Rh (Fm3̄m) by LDA -> mean density of states in a window of roughly ±0.4 eV centred on EF 1.352 states/eV per atom, directionally averaged bare plasma frequency 10.25 eV, direction-averaged ρλ 3.204 10⁻¹⁶ Ω m² [experimental value: plasma energy 4.16 eV (from infrared Drude fit, optical); Rh (Fm-3m): product of resistivity and mean free path 4.5 10⁻¹⁶ Ω m² (film, by Fuchs' model, Fuchs-Sondheimer fit of resistivity against thickness)]
Ga4Al3InO12 (R3) by r²SCAN (remark: doubtful: it includes the strain energy of another functional's geometry) -> formation energy from the elements -2.5 eV atom⁻¹
Ta₃S₂ (Aem2), Nb substituting for Ta (Nb_Ta) (site 4 of 4), on 1 of 24 sublattice sites by PET-OMAD-S+D3(BJ) (machine-learned potential) -> substitutional energy 0.0 eV
anatase TiO2 (I41/amd), Sb substituting for Ti, 25% Sb by MS2 -> calculated max. energy gap near EF 2.995 eV, calculated gap between the highest occupied and lowest unoccupied levels 0.000 eV [experimental value: undoped TiO2 (anatase, I41/amd): band gap 3.23 eV]
CuPt-ordered In2AsSb (R3m), (11-20) surface, 6.7 Å film by PET-OMat-S (machine-learned potential) -> surface energy per unit area 0.4 J m-2
F6 Rb2 Sn1 (P-3m1), K-for-Rb substitution, 1 out of 6 by r²SCAN -> calculated max. energy gap near EF 6.391 eV, calculated gap between the highest occupied and lowest unoccupied levels 6.391 eV
Hf₂Si₃C₅ (P3m1), P substituting for C (P_C) (site 5 of 5), on 1 of 15 sublattice sites by HSEsol -> calculated max. energy gap near EF 1.650 eV, calculated gap between the highest occupied and lowest unoccupied levels 0.000 eV
VO₂, (100) film, roughly 11 angstroms thick by PBEsol -> mean density of states in a window of roughly ±0.2 eV centred on EF 0.470 states/eV per atom, spin polarization near the Fermi level 83.19 %, maximum atom-resolved spin moment 1.263 μ_B
ScInN₂ (Pmn2₁), neutral Sc monovacancy (V_Sc), 32-atom supercell by HSEsol (remark: doubtful) -> calculated max. energy gap near EF 0.745 eV
WRe₂O₉ (P4/mmm), N substituting for O (N_O) (site 1 of 4), 11.1% N-doped by PBEsol (remark: doubtful) -> mean density of states in a window of roughly ±0.4 eV centred on EF 0.178 states/eV per atom
CuZnO2 (P3m1), neutral Zn vacancy, 36-atom cell by PBEsol -> mean density of states in a window of roughly ±0.4 eV centred on EF 0.795 states/eV per atom
HfSSe (Cm) by r2SCAN+D3(BJ) -> unit-cell edge length a 13.73 Å, unit-cell parameter b 3.684 Å, unit-cell parameter c 8.811 Å, ρ_calc 6.735 g/cm3, average nearest-neighbor distance ⟨dNN⟩ 2.571 Å, β (conventional cell) 106.0 deg
ZrSiC₂(112̄0) surface (P3m1), thickness t = 6.6 Å by LDA (remark: doubtful: it includes the strain energy of another functional's geometry) -> surface energy per unit area 1.6 J m-2
beta-PbO, Ga substituting for Pb (Ga_Pb), on 1 of 16 sublattice sites by r2SCAN+rVV10 -> unit-cell edge length a 5.919 Å, unit-cell parameter b 5.507 Å, unit-cell parameter c 4.655 Å, mean dopant–neighbour distance over the 4 closest atoms 2.042 Å, relative change in volume per atom -1.340 %
Ta₂Nb₄C₃ (Cm), Hf substituting for Ta (Hf_Ta) (site 2 of 2), on 1 of 6 sublattice sites by PBE (remark: doubtful: it includes the strain energy of another functional's geometry) -> substitutional energy 0.1 eV
C54 TiSi₂, Hf substituting for Ti (Hf_Ti), on 1 of 12 sublattice sites by r²SCAN (remark: doubtful: it includes the strain energy of another functional's geometry) -> substitutional energy 0.3 eV
NiAl₃(010) surface (Pnma), thickness t = 11.0 Å by r²SCAN -> workfunction 3.9 eV
ZnGa₂Se₄ (I4̄), Ge substituting for Ga (Ge_Ga) (site 2 of 2), doped with 25% germanium and biaxially strained by +3% in the (001) plane by AM05 -> calculated max. energy gap near EF 0.535 eV, calculated gap between the highest occupied and lowest unoccupied levels 0.000 eV [experimental value: undoped ZnGa2Se4 (defect chalcopyrite, I-4): band gap 2.2 eV (298 K, approximate)]
Zr₂Au(100) surface (I4/mmm), thickness t = 6.6 Å by PBE -> average nearest-neighbor distance ⟨dNN⟩ 2.913 Å, separation of the film's two opposite outermost atomic planes 4.731 Å, shortest nearest-neighbor distance 2.879 Å
ScGaAl₂As₄ (I4/mmm), C substituting for As (C_As) (next to 2 Al, 2 Ga and 2 Sc), on 1 of 16 sublattice sites by LAK -> mean density of states in a window of roughly ±0.4 eV centred on EF 0.284 states/eV per atom
In2SiGeO7 (Imma) by SevenNet-0+D3(BJ) (machine-learned potential) -> formation energy from the elements -2.0 eV atom⁻¹
PtCuAl4 (R-3m) by r²SCAN -> mean density of states in a window of roughly ±0.2 eV centred on EF 0.331 states/eV per atom
SiS₂, (110) film, roughly 10 angstroms thick by LDA -> valence band maximum below the vacuum level 6.6 eV
SnSSe (C2/m), sheet, thickness of 2 layers by PBE+D3(BJ) -> average nearest-neighbor distance ⟨dNN⟩ 2.634 Å, geometric thickness (center to center of the outermost atoms) 9.220 Å, average interlayer distance d 5.950 Å